{"formula": "Hf2ZrGeO8", "sg": "Cm, monoclinic", "xc": "r2SCAN", "D_calc [g/cm³]": 6.593, "nearest-neighbor distance averaged over all atoms [angstrom]": 1.920, "a-axis lattice constant [angstrom]": 12.73, "length of lattice vector b [angstrom]": 3.908, "unit-cell parameter c [angstrom]": 6.860, "lattice parameter β (conventional cell) [deg]": 106.7}
{"formula": "Ba2AgO6I", "sg": "Fm-3m, cubic", "case": "under an applied pressure of 12 GPa", "xc": "HSE06", "theoretical smallest direct gap [eV]": 0.866}
{"formula": "V3Fe12Al", "sg": "P-6m2", "xc": "PBE", "highest spin moment of any atom [μB]": 2.050}
{"formula": "ordered In0.5Ga0.5S", "sg": "P6_3mc, hexagonal", "xc": "PBE+D3(BJ)", "directionally averaged hole effective mass (harmonic mean) [m_e]": 0.308}
{"formula": "KLaZr2O6", "sg": "Pmm2, orthorhombic", "xc": "SCAN", "formation energy [eV/atom]": -3.58}
{"formula": "SnPb2CGe2", "sg": "I-4m2, tetragonal", "xc": "LAK", "volume per atom [Å3/atom]": 28.3}
{"formula": "BiSe", "sg": "Fm-3m", "case": "at 2 GPa", "xc": "PBE", "volume per atom [Å3/atom]": 28.3, "expt.": "BiSe (Fm-3m) at ambient pressure: volume = 26.87 Å³/atom (diffraction)"}
{"formula": "Tl2HI", "sg": "P4/mmm, tetragonal", "case": "under an applied pressure of 1 GPa", "xc": "LDA", "density of states within about 0.2 eV of the Fermi energy [states/eV per atom]": 0.099}
{"formula": "Si2CGe", "sg": "Pmn2_1, orthorhombic", "xc": "PET-MAD-S 1.6 (machine-learned potential)", "volume per atom [Å3/atom]": 14.7}
{"formula": "MoSSe", "sg": "P-6m2", "case": "+4.5% shear strain between [11-20] and [1-100]", "xc": "SevenNet-0+D3(BJ) (machine-learned potential)", "strain-induced change in total energy [meV atom⁻¹]": 4.576, "shear stress [GPa]": 1.758}
{"formula": "ordered Hf0.5Ti0.5N", "sg": "P-6m2, hexagonal", "case": "ε = +2% along [1-100], all other strain components zero", "xc": "CHGNet 0.3.0 (machine-learned potential)", "strain-induced change in total energy [meV atom⁻¹]": 4.521, "uniaxial normal stress (compression negative) [GPa]": 6.736}
{"formula": "Fe2CoNiB4", "sg": "Pm, monoclinic", "case": "(001) biaxial strain, ε = -1%", "xc": "PBE", "magnetic moment per atom [μB/atom]": 0.18}
{"formula": "In3AsSb2", "sg": "P3m1, trigonal", "xc": "PBEsol", "formation energy [eV/atom]": -0.10}
{"formula": "CsRbAgAuCl6", "sg": "F-43m, cubic", "xc": "MACE-MPA-0 (machine-learned potential)", "remark": "without LO-TO splitting", "highest optical phonon frequency at Γ [cm-1]": 241}
{"formula": "TaMo2CN2", "sg": "Amm2, orthorhombic", "xc": "r2SCAN", "density of states within about 0.2 eV of the Fermi energy [states/eV per atom]": 0.357}
{"formula": "Fe7Co", "sg": "Cmmm", "xc": "PBE", "a-axis lattice constant [angstrom]": 2.832, "length of lattice vector b [angstrom]": 4.015, "unit-cell parameter c [angstrom]": 16.05, "D_calc [g/cm³]": 8.187, "nearest-neighbor distance averaged over all atoms [angstrom]": 2.450}
{"formula": "MgSnGe2N4", "sg": "Cm", "xc": "LDA", "me* [m_e]": 0.54}
{"formula": "ordered In0.5Ga0.5AlO3", "sg": "R3, rhombohedral", "case": "R3 atomic arrangement with 88% mixed pairs", "xc": "SevenNet-l3i5 (machine-learned potential)", "energy relative to the R3 ordering with 25% unlike pairs [meV atom⁻¹]": 14.68}
{"formula": "MnNiAl", "sg": "P6_3/mmc, hexagonal", "case": "+1% [1-100] uniaxial strain", "xc": "PBE", "average transverse strain [%]": -0.262}
{"formula": "WCoGe2Si2", "sg": "P4/mmm", "xc": "r2SCAN", "density of states within about 0.2 eV of the Fermi energy [states/eV per atom]": 0.233}
{"formula": "ordered Mg0.5Zn0.5S0.75Se0.25", "sg": "P3m1, trigonal", "xc": "PBEsol", "volume per atom [Å3/atom]": 21.7}
{"formula": "NiPS3", "sg": "C2/m", "case": "+3% uniaxial strain along [100]", "xc": "PBE+D3(BJ)", "remark": "not the ground state", "theoretical band gap Eg [eV]": 0.00, "expt.": "NiPS3 (C2/m): optical gap = 1.8 eV (roughly, the onset of absorption above weak d–d peaks, between 10 and 400 K, by spectroscopic ellipsometry, on a single crystal)"}
{"formula": "ordered W0.5Mo0.5S2", "case": "two-dimensional (2D) nanosheet, uniaxial Δa/a0 = -2%, with a the shortest lattice vector", "xc": "PBEsol", "strain-induced change in total energy [meV atom⁻¹]": 5.523, "uniaxial stress (tension positive) [N/m]": -3.082}
{"formula": "ReSTe", "sg": "R3m, rhombohedral", "xc": "PBEsol", "density of states within about 0.2 eV of the Fermi energy [states/eV per atom]": 0.812, "mean magnitude of the group velocity on the Fermi surface [10⁵ m/s]": 2.923}